compound	space group	system	functional	remark	result	experiment
Ti3TaNb4Ru8	P4mm	at 4 GPa	DFT (r2SCAN)	-	density of states within about 0.4 eV of the Fermi level 0.711 states/eV per atom	-
TlGaSe2	I222, orthorhombic	-	DFT (PBE)	-	volume 27.6 Å³ per atom	TlGaSe2 (I4/mcm): volume = 26.01 Å³/atom (diffraction)
SnCl4	P2/c, monoclinic	-	DFT (LDA)	doubtful	hole mass (harmonic mean over directions) 2.078 m_e	-
ScGa3Al2N6	P3m1, trigonal	-	DFT (PBE)	-	calculated smallest direct gap 2.488 eV	-